First-principles data

MACE-MPA-0 (machine-learned potential) gives BaSrZnAl (R3m, no. 160) (remark: doubtful: it relaxed to a cell whose proportions differ from the given one's by over 8%; without LO-TO splitting) a highest optical phonon frequency at Γ of 208 cm^-1.

r2SCAN+rVV10 predicts that LuB<sub>12</sub> (Fm-3m, no. 225) has a calculated electronic band gap of 0.00 eV. In experiments on LuB12 (Fm-3m), the band gap is 0 eV (a metal, no gap).

PET-MAD-S 1.6 (machine-learned potential) predicts that a tin substitutional on antimony (Sn<sub>Sb</sub>) in a sheet of Cu<sub>2</sub>Sb<sub>2</sub>S<sub>5</sub> (1 in 8) (remark: doubtful: the cells may differ in a second way, such as a distortion that only some of them made, so their differences needn't come from the stated change) has a ΔE<sub>sub</sub> of -0.62 eV.

SCAN+rVV10 gives Nb4Te5S (Cm) a density of states within about 0.4 eV of the Fermi energy of 0.458 states/eV per atom.

DFT-r2SCAN gives Hf<sub>4</sub>FeIr<sub>3</sub> (I4/mmm, no. 139) an a of 4.619 Å and a lattice constant c of 12.82 Å.

HISS+SOC gives a (100)-cut slab of Pb<sub>2</sub>SnS<sub>3</sub> (about 8 Å thick ({110} on the underlying cubic axes)) a CBM depth below vacuum of 3.66 eV.

SOGGA gives the (101) facet of TiAu<sub>4</sub> (I4/m, no. 87) (10.1 Å film) (remark: doubtful: it includes the strain energy of another functional's geometry) a surface energy σ of 1.90 J/m^2.

DFT-PBEsol gives the (0001) facet of Mg<sub>3</sub>Bi<sub>2</sub> (R-3c, no. 167) (14.3 Å film) a valence band maximum below the vacuum level of 5.06 eV.

BEEF-vdW predicts that As substituting for Sn in antiperovskite Sr3SnO (Pm-3m) (1 in 7) (remark: doubtful: it includes the strain energy of another functional's geometry) has a ΔE<sub>sub</sub> of -0.05 eV.

N12-SX predicts that the (11-20) facet of HgGaSbTe (R3m, no. 160) (8.9 Å film) has a calculated electronic band gap of 1.34 eV.

vdW-DF2 gives the (11-20) facet of AuAg<sub>3</sub>In (R3m, no. 160) (10.4 Å film) (remark: doubtful: it includes the strain energy of another functional's geometry) a surface energy σ of 0.30 J/m^2.

DFT-HSE06 gives the (10-10) facet of Sc<sub>3</sub>RhNi<sub>2</sub>Sn<sub>3</sub> (P-62m, no. 189) (12.6 Å film) a density of states within about 0.2 eV of the Fermi energy of 0.429 states/eV per atom.